When rhombohedral strontium zincate (SrZnO2) [R-3m] (at 6 GPa) is calculated with DD-RSH-CAM, the calculated E_gap is 5.65 eV. When SrZnO2 (Pnma) is measured, the band gap is 3.95 eV (nanostructure, optical absorption edge). We ran DFT-LDA on orthorhombic ScHf2N3 [Immm] and found that its calculated E_gap is 0.00 eV. We ran evGW@r2SCAN on hexagonal SrCaNCl [P6_3mc] and found that its calculated E_gap is 3.98 eV. When orthorhombic KRb3Pd2H4 [Amm2] is calculated with r2SCAN meta-GGA, the calculated E_gap is 1.21 eV. When tetragonal AgCuCdSnS4 [I-4] is calculated with HSE06 hybrid DFT, the calculated E_gap is 1.28 eV. We ran N12 on monoclinic La2SbTe [C2/m] and found that its calculated E_gap is 0.00 eV. We ran DFT (PBEsol) on trigonal Mg2SeTe [P3m1] (+4.5% shear strain between [0001] and [1-100]) and found that its calculated E_gap is 1.69 eV. When CsRbHOCl [P1] (+1.5% biaxial strain in the (001) plane, other dimensions held) is calculated with evGW0@r2SCAN, the calculated E_gap is 6.01 eV. When CrWMo2Pt8 [I4/mmm] is calculated with DFT-LDA, the calculated E_gap is 0.00 eV. We ran WC on wurtzite beryllium telluride (+2.4% biaxial strain in the (0001) plane) and found that its calculated E_gap is 2.14 eV. In the lab, unstrained BeTe (F-43m) shows a band gap of 2.8 eV. We ran HSE12s on SrRhAl4Si2 [P4/mmm] and found that its calculated E_gap is 0.00 eV. We ran PBEsol+DMFT on tetragonal CaMgRh2N2 [P4/mmm] and found that its calculated E_gap is 0.00 eV. We ran HSE06 hybrid DFT on triclinic CaReBr5Cl [P1] (on the lattice of CaMnBr5Cl) and found that its calculated E_gap is 2.44 eV. We ran HSE12s on tetragonal SrAuZnSi2 [I-4m2] and found that its calculated E_gap is 0.00 eV. We ran DD-r2SCANH on monoclinic RbKZnSn [P2_1/m] (+3.6% biaxial strain in the (001) plane) (remark: doubtful: the k-points may have missed a band edge, or a crossing of bands) and found that its calculated E_gap is 0.98 eV. When tetragonal Ag4CuAu3As4 [I-42m] is calculated with HSE06 hybrid DFT, the calculated E_gap is 0.00 eV.